Computed values

Within DFT (r2SCAN), a neutral oxygen vacancy (VO) (next to 1 Cu, 2 Ga and 1 Sn) in CuSn2GaO4 (space group C2/m, monoclinic) (supercell of 32 atoms) is found to have a theoretical largest energy gap near the Fermi level of 0.884 eV and a theoretical E_LUMO − E_HOMO of 0.884 eV.
Within hybrid DFT (HSE06), a neutral copper antisite on the aluminum site (CuAl) in PtNi2CuAl4 (space group Pmmm, orthorhombic) (32-atom cell, μ_i = μ_i(pure element)) (remark: doubtful: it includes the strain energy of another functional's geometry) is found to have an E_form of 0.98 eV.
A neutral N vacancy in SrTaNO2 (space group I4cm) (40-atom cell) was studied in DFT (r2SCAN) (remark: doubtful), where its net spin magnetic moment per cell equals 1.099 Bohr magnetons.
Within DFT (LDA), the TiRhGe(11-20) surface (space group P63/mmc, hexagonal) (8.6 Å thick) is found to have a theoretical E_gap of 0.00 eV.
Within DFT (PBEsol), a substitutional chlorine impurity at the bromine site (ClBr) in Cs2PbGeBr6 (space group I4/mmm, tetragonal) (substitution level 1/18) is found to have an energy of substitution of -0.22 eV.
the CaMgIn(10-10) surface (space group P-62m, hexagonal) (20.7 Å thick) was studied in PET-OMAD-S (machine-learned potential), where its E_surf equals 0.79 J/m^2.
Within rVV10, S substituting for Se (site 5 of 8) in TaSn2PtSe8 (space group P3m1) (1 in 32) is found to have a D(E) averaged from about 0.4 eV below to about 0.4 eV above E_F of 0.280 states/eV per atom.
Within HSE12, In5N4P (space group R3m, rhombohedral) is found to have a D(E) averaged from about 0.2 eV below to about 0.2 eV above E_F of 0.051 states/eV per atom.
Within HSE06+D3(BJ), Zr substituting for Ta in Ta2CSb2 (space group R-3m) (1 in 14) is found to have a D(E) averaged from about 0.4 eV below to about 0.4 eV above E_F of 0.367 states/eV per atom.
The (110) surface of CuV2O6 (space group P-1) (6.4 Å film) was studied in HISS, where its maximum site-projected spin moment equals 0.784 Bohr magnetons.
Within hybrid DFT (HSE06), Zr2AuB2 (space group Cmmm) is found to have a theoretical E_gap of 0.00 eV.
Within MGGAC, ThNiAl (space group P-62m) is found to have a D(E) averaged from about 0.2 eV below to about 0.2 eV above E_F of 0.391 states/eV per atom.
Measurements on undoped Sb2SeTe2 (R-3m) find a band gap of 0.34 eV (296 K, optical transmission). A substitutional bromine impurity at the selenium site (BrSe) in Sb2SeTe2 (space group Pnma, orthorhombic) (substitution level 1/8) was studied in hybrid DFT (HSE06), where its theoretical largest energy gap near the Fermi level equals 0.403 eV and its theoretical E_LUMO − E_HOMO equals 0.000 eV.
A neutral calcium vacancy (VCa) in CaAu3Al7 (space group R-3c, rhombohedral) (supercell of 44 atoms) was studied in DFT (r2SCAN), where its mean outward NN displacement Δr around the defect equals -0.011 angstrom and its largest displacement magnitude among host-lattice atoms equals 0.044 angstrom.
Within hybrid DFT (HSE06), Zr substituting for Nb (next to 2 Al, 6 Mo and 6 Nb) in Nb6Mo5Al (space group C2/m) (1 in 12) is found to have a D(E) averaged from about 0.4 eV below to about 0.4 eV above E_F of 0.535 states/eV per atom.
the K4AgCl5(100) surface (space group I4, tetragonal) (14.3 Å thick) was studied in HLE17, where its EA equals 2.26 eV.
Within PBEsol+DMFT, Mg2HfTi3O10 (space group Cm, monoclinic) is found to have a largest persistent d-electron local moment in the paramagnet of 0.027 Bohr magnetons and a largest instantaneous d-shell magnetic moment of 1.169 Bohr magnetons.
Within hybrid DFT (HSE06), the (100) surface of In3BiSe (space group P21/m) (19.5 Å film) (remark: doubtful: it includes the strain energy of another functional's geometry) is found to have an E_surf of 0.43 J/m^2.
the Li2TlAsI6(11-20) surface (space group R-3, rhombohedral) (10.8 Å thick) was studied in hybrid DFT (HSE06), where its theoretical E_gap equals 2.60 eV.
LaScRu2O6 (space group R3, rhombohedral) was studied in DFT (r2SCAN), where its ρ equals 6.534 g/cm^3, its average nearest-neighbour interatomic distance equals 2.080 angstrom, its length of lattice vector a equals 5.375 angstrom, its length of lattice vector c equals 14.69 angstrom and its average distance between Ru and its 6 nearest neighbours equals 2.080 angstrom.
Within DFT (PBEsol), a (101) thin film of LaPd4In2 (around 9 Å in thickness, indices relative to the ordered structure's axes, outermost In exchanged for Cd) is found to have a D(E) averaged from about 0.2 eV below to about 0.2 eV above E_F of 0.570 states/eV per atom.
the trirutile zinc tantalate(001) surface (4.6 Å thick) was studied in hybrid DFT (HSE06), where its average nearest-neighbour interatomic distance equals 1.857 angstrom, its z_max − z_min of the slab's atomic positions equals 4.334 angstrom and its minimum interatomic distance equals 1.788 angstrom.
Within DFT (r2SCAN), the In2Ga2S5Se(100) surface (space group C2, monoclinic) (18.6 Å thick) (remark: doubtful: the cells may differ in a second way, such as a distortion that only some of them made, so their differences needn't come from the stated change) is found to have a theoretical E_g (direct) of 1.374 eV.
Within DFT (r2SCAN), zinc substituting for boron in tetragonal Al2BAs3 (space group I-4m2) (1 in 5) is found to have an energy of substitution of -1.44 eV.